With WC, we obtain for Li4Mn3FeAs4O16 (Pm) (remark: not the ground state; doubtful: it includes the strain energy of another functional's geometry) a ΔEf of -1.47 eV atom⁻¹.
Calculations on the Zn_Ge× defect (site 2 of 2) in orthorhombic MgZnGe4O10 (Amm2, no. 38) (48-atom simulation cell) with r2SCAN+D3(BJ)-ATM yield a cell spin magnetic moment of 2 μ_B and a max. atomic spin moment ms of 0.328 μ_B.
With PBEsol, we obtain for trigonal MgCdZn2S4 (P3m1, no. 156) a bulk modulus B0 of 68 GPa.
With PBEsol, we obtain for the (110) surface of CrCo (P4/mmm) (3.5 Å film) (remark: doubtful) a mean nearest-neighbour distance of 2.289 Å, a film thickness t from the outermost nuclear positions of 1.552 Å and a smallest interatomic separation of 2.268 Å.
With HSE06@PBE, we obtain for the V_O× defect in 3R-AgAlO2 (28-atom simulation cell) a theoretical largest Eg near the Fermi energy of 1.498 eV and a theoretical E_LUMO − E_HOMO of 1.498 eV. In experiments on undoped AgAlO2 (R-3m), the optical gap is 3.6 eV (powder, diffuse reflectance).
With HSE06@PBE, we obtain for an ultrathin sheet of 4H-SnSe2 (1 monolayer) a conduction band minimum below the vacuum level of 5.02 eV. As measured, SnSe2 (P-3m1) has an electron affinity of 5.18 eV (n-type).
Calculations on an ultrathin sheet of Sn3GeS2Se6 with HSE06 (remark: doubtful) yield a conduction band minimum below the vacuum level of 5.25 eV.
Calculations on Zr2CN (P4/mmm) with r²SCAN yield a mean atomic volume of 12.6 Å3/atom.
Calculations on monoclinic YCI (C2/m, no. 12) with PBE+D3(BJ) yield a cell length a of 7.201 Å, a b of 3.857 Å, a lattice constant c of 10.38 Å, a D_calc of 5.257 g/cm^3, a mean nearest-neighbour distance of 2.246 Å and a conventional unit-cell parameter β of 93.81 °. Experiment gives it a = 7.174, b = 3.866, c = 10.412 Å (diffraction structure determination, on the paper's own axes).
With SevenNet-0 (machine-learned potential), we obtain for the (1 1 0) face of anatase-type ZrO2 (film thickness 7.1 Å) a surface formation energy of 1.55 J m⁻². Experiment gives ZrO2 (amorphous) a mean surface energy of 0.7 J/m² (surface enthalpy, derived from calorimetric data).
Calculations on Pb3ZrTi2O9 (Cmm2) with PBE yield a cell length a of 5.574 Å, a b of 16.72 Å and a lattice constant c of 4.594 Å.
With revPBE, we obtain for BaPb2Ti3O9 (P3m1) a mean atomic volume of 13.5 Å3/atom.